Task: estimate the DFT-PBE result for defect chalcopyrite ZnIn2Te4.
Answer: calculated energy gap 0.83 eV
In the lab, ZnIn2Te4 (I-4) shows a band gap of 1.4 eV (roughly, a direct gap, at an unstated temperature, by optical absorption).